We ran mBEEF on neutral Ir on the Mg site (next to 2 Ir and 7 Mg) in IrMg₆ [Cmcm] (Ir-rich case, periodic cell with 42 atoms) (remark: doubtful: it includes the strain energy of another functional's geometry) and found that its defect formation energy is 0.5 eV. We ran PET-MAD-S 1.6 (machine-learned potential) on rocksalt stannous selenide [Fm3̄m] and found that its volume per atom is 27 Å³/atom. As measured, it has a volume of 27.27 Å³/atom (diffraction). We ran HSE06+D3(BJ) on a neutral S monovacancy (site 1 of 4) in Mo₃W₂S₄Se₆ [Cm] (30-site supercell) and found that its calculated maximum gap around the Fermi energy is 0.952 eV and its calculated E_LUMO − E_HOMO is 0.952 eV. We ran PBEsol on a (001)-oriented surface of AlW₄Se₈ [F4̄3m] (slab thickness = 5.1 Å) and found that its work function Φ is 4.4 eV. We ran PET-MAD-S 1.6+D3(BJ) (machine-learned potential) on a neutral Ga vacancy (site 4 of 6) in Ga4AsSb3 [Cm] (32-atom cell, from the pure elements) and found that its defect formation energy is 2.4 eV. When a substitutional Ru impurity at the Al site (site 1 of 7) in Al₇P₅Sb₂ [Cm] (site fraction 1/21) is calculated with LDA (remark: doubtful: the moment doesn't fit the electron count, so bands are partly filled on this k-mesh), the total spin moment ms of the cell is 1.231 μ_B and the maximum atom-resolved spin moment is 0.559 μ_B. We ran r2SCAN on a neutral Cu self-interstitial in Al₂CuAg₂ [R3̄m] (35-site supercell) (remark: doubtful: the cells may differ in a second way, such as a distortion that only some of them made, so their differences needn't come from the stated change) and found that its largest host-atom relaxation distance is 1.928 angstrom. We ran HSE12 on Bi₄SrBaS₁₂ [C2/m] and found that its calculated band gap is 1.1 eV. We ran PBEsol on a neutral La vacancy (14-fold site) in La4Sn2O [P21/m] (28-atom cell) and found that its N(E) within ~0.4 eV of EF is 0.780 states/eV per atom. We ran HSE06 on a substitutional P impurity at the S site (next to 2 Th) in ThCs₂H₂S₄ [P1̄] (site fraction 1/16) and found that its calculated maximum gap around the Fermi energy is 1.513 eV, its calculated E_LUMO − E_HOMO is 1.292 eV, its total spin moment ms of the cell is 1 μ_B and its maximum atom-resolved spin moment is 0.580 μ_B. We ran SCAN on BiCaSbO₆ [P312] and found that its formation energy per atom is -1.8 eV per atom. We ran PBEsol on Cd₂CaTeO₆ [R3] and found that its average electronic part of the relative permittivity is 4.331 and its long-wavelength refractive index n∞ averaged over polarisation directions is 2.081. When Sr3InCrO6 [R-3c] is calculated with r2SCAN (remark: not the ground state), the calculated maximum gap around the Fermi energy is 2.054 eV and the calculated E_LUMO − E_HOMO is 2.054 eV. When a (101̄0)-oriented surface of AlPd₆La₂ [P3̄m1] (slab thickness = 9.9 Å) is calculated with HSE12s, the calculated band gap is 0.0 eV. We ran LDA on Pt₂Hf₂S₃Se₅ [Cm] (remark: doubtful: it includes the strain energy of another functional's geometry) and found that its formation energy per atom is -0.9 eV per atom. We ran PBEsol+SOC on Bi₃Pu₄Sb [Pm3̄m] and found that its magnetic moment per atom is 2.4 μB per atom. When a (112̄0)-oriented surface of SnAu₂Sb [R3m] (slab thickness = 8.3 Å) is calculated with r2SCAN, the N(E) within ~0.2 eV of EF is 0.421 states/eV per atom. We ran HSE06 on AgInTe₂ (silver indium ditelluride) [I4̄2d] and found that its calculated maximum gap around the Fermi energy is 1.052 eV and its calculated E_LUMO − E_HOMO is 1.052 eV. Experimentally, it has a band gap of 1.04 eV. We ran HSE06 on a (010)-oriented surface of GaZnBa [Pnma] (slab thickness = 9.7 Å) and found that its calculated band gap is 0.0 eV. We ran r2SCAN+SOC on Pd₂Ca₆Ge [P31m] and found that its N(E) within ~0.4 eV of EF is 0.554 states/eV per atom. We ran r2SCAN on a (001)-oriented surface of SnGe₂ [Cmcm] (H-capped slab of thickness 3.4 Å) and found that its electron affinity χ is 4.1 eV. When a 2D sheet of VGaCGe is calculated with LDA, the N(E) within ~0.4 eV of EF is 0.560 states/eV per atom. We ran HISS on a (112̄0)-oriented surface of VZnInF₆ [P312] (slab thickness = 10.7 Å) and found that its electron affinity χ is 3.4 eV. We ran MS1 on a (110)-oriented surface of SnPd₅ [C2/m] (slab thickness = 10.8 Å) and found that its N(E) within ~0.2 eV of EF is 0.788 states/eV per atom. We ran PBEsol on Nb5Ru6Pd [Immm] and found that its Debye temperature ΘD from the average sound velocity is 367.2 K. When a substitutional Au impurity at the Pd site (site 1 of 4) in Ag₂Pd₉Nb [P4/mmm] (site fraction 1/18) is calculated with HSE06, the energy of substitution is 0.5 eV. We ran r2SCAN on Cu substituting for Mg (site 1 of 2) in clinopyroxene MgGeO3 [C2/c] (1 in 8) and found that its total spin moment ms of the cell is 1 μ_B and its maximum atom-resolved spin moment is 0.725 μ_B. We ran PBEsol on NiIrScY [F4̄3m] and found that its N(E) within ~0.4 eV of EF is 0.555 states/eV per atom. When the (11-20) surface of Ni2SnSb [P-6m2] (3.9 Å film) is calculated with r2SCAN, the specific surface energy is 1.0 J m⁻². When ZrSHCl [R3m] is calculated with r2SCAN+rVV10, the calculated maximum gap around the Fermi energy is 2.441 eV and the calculated E_LUMO − E_HOMO is 2.441 eV. We ran MS1 on a neutral Sc self-interstitial in Sc₅Sb₄Se [Immm] (30-atom supercell, referenced to the pure elements) (remark: doubtful: it includes the strain energy of another functional's geometry) and found that its defect formation energy is 3.2 eV. We ran vdW-DF3-opt2 on CaSn3Se4 [Pm-3m] and found that its calculated band gap is 0.0 eV.